## InGa₂N₃ in P6₃mc, -1.5% (0001) biaxial strain
PET-MAD-S 1.6 (machine-learned potential) results
cell volume per atom: 12 A^3/atom

## GaAlNP in P3m1
DFT-LDA results
cell volume per atom: 15 A^3/atom

## Au₂WS₄ in P-42m, uniaxially strained by -3% along [110]
PBE+D3(BJ) results
cell volume per atom: 24 A^3/atom

## SmPdGa₃ in I-4m2
DFT (PBE) results
cell volume per atom: 20 A^3/atom

## Sc₂Nb₂AuAg in P-1, C2/m configuration
DFT (PBE) results
cell volume per atom: 19 A^3/atom

## Ru₅Pt in Pmmn, -0.75% (001) biaxial strain
MACE-MPA-0 (machine-learned potential) results
cell volume per atom: 14 A^3/atom

## HgTe in P3221
CHGNet 0.3.0+D3(BJ) (machine-learned potential) results
remark: doubtful: it relaxed to a cell whose proportions differ from the given one's by over 8%
cell volume per atom: 31 A^3/atom
expt.: HgTe (F-43m): volume 33.50 Å³/atom (diffraction)

## TaSiCSn in P3m1
PET-MAD-S 1.6 (machine-learned potential) results
cell volume per atom: 17 A^3/atom

## IrRu₃Si₄ in Pm
DFT (PBEsol) results
cell volume per atom: 13 A^3/atom

## lithium peroxide in P4₂/mmc
DFT-LDA results
cell volume per atom: 10 A^3/atom
expt.: LiO (P63/mmc): volume 8.47 Å³/atom (diffraction)

## NbRuRhCo in Pmmm, +1.5% (001) biaxial strain
PET-OMat-S (machine-learned potential) results
cell volume per atom: 14 A^3/atom

## tetragonal silicon disulfide in I-42d, +0.8% (001) biaxial strain
DFT (PBE) results
cell volume per atom: 23 A^3/atom
expt.: unstrained SiS2 (I-42d): volume 21.34 Å³/atom (diffraction)

## HfSnS₂Se₂ in P3m1
DFT-LDA results
cell volume per atom: 23 A^3/atom

## zinc metastannate in R3c, +2% (0001) biaxial strain
PET-OMAD-S (machine-learned potential) results
cell volume per atom: 12 A^3/atom

## Ba₂ScSbO₆ in P4/mmm
r2SCAN meta-GGA results
cell volume per atom: 14 A^3/atom

## In₂Al₂PBi₃ in Pmm2
PET-MAD-S 1.6 (machine-learned potential) results
cell volume per atom: 32 A^3/atom

## TiMoN₂ in P-6m2
optB88-vdW results
cell volume per atom: 11 A^3/atom

## Ga₃PAs₂ in P3m1
PBE+D3(BJ) results
cell volume per atom: 22 A^3/atom

## Nb2CN in Imma, +1% uniaxial strain along [100]
DFT (PBE) results
cell volume per atom: 11 A^3/atom

## Cd₅SSe₂Te₂ in R3m
DFT (PBEsol) results
cell volume per atom: 30 A^3/atom

## PdNiAuZn in P42/mmc
DFT (PBEsol) results
remark: doubtful: the cells may differ in a second way, such as a distortion that only some of them made, so their differences needn't come from the stated change
cell volume per atom: 14 A^3/atom

## Cd₃ZnS₃Se in Imm2
r2SCAN meta-GGA results
cell volume per atom: 25 A^3/atom

## CuAu-ordered Ga₂PAs, -2% (001) biaxial strain
DFT (PBEsol) results
cell volume per atom: 21 A^3/atom

## GeSn₃O₄ in Cm
r2SCAN+rVV10 results
cell volume per atom: 17 A^3/atom